Simulation summary

Q: What does HSE06@PBE give for BiSbSeTe2 (P1)?
A: The computed band gap E_g is 0.46 eV.

Q: What does HSE06@PBE give for K2Te (Fm-3m)?
A: The computed band gap E_g is 2.86 eV.

Task: estimate the PBEsol0 result for trigonal Cd₂SeTe (No. 156).
Answer: computed band gap E_g 1.73 eV

Q: What does PBE give for CsRbPtCl6 (F-43m) (at 8 GPa)?
A: The computed band gap E_g is 1.39 eV.

Task: estimate the r2SCAN result for VCuI2F (C2/m).
Answer: computed band gap E_g 0.37 eV

Q: What does HSE06+D3(BJ) give for BCT-zinc oxide?
A: The computed band gap E_g is 2.51 eV.
In the lab, ZnO (hexagonal) shows a band gap of 3.2 eV (300 K, direct).

Task: estimate the r2SCAN result for ZrNbSi2 (Immm).
Answer: computed band gap E_g 0.00 eV

Q: What does optB88-vdW give for rhombohedral Fe₃Co₄ (No. 166) (under uniaxial strain of +0.8% in the [11-20] direction)?
A: The computed band gap E_g is 0.00 eV.

Q: What does HSEsol give for 3R-gallium selenide (+3% equibiaxial strain in (0001), other strain components zero)?
A: The computed band gap E_g is 0.91 eV.
When unstrained GaSe (R3m) is measured, the band gap is 2.01 eV (295 K, photoluminescence peak).

Task: estimate the PBE result for trigonal CoNiAs₂ (No. 164) (uniaxial ε_[11-20] = -2.4%, ε_⊥ = 0).
Answer: computed band gap E_g 0.00 eV

Q: What does r²SCAN+D3(BJ) give for Janus SnSSe (under biaxial strain of +2.4% in the (0001) plane)?
A: The computed band gap E_g is 0.80 eV.
Experimentally, SnSSe (alloy, P-3m1) has a band gap of 1.59 eV (nanostructure, diffuse reflectance).

Task: estimate the r2SCAN result for PtS (P42/mmc).
Answer: computed band gap E_g 0.84 eV
Experimentally, it has an optical gap of 0.8 eV (298 K).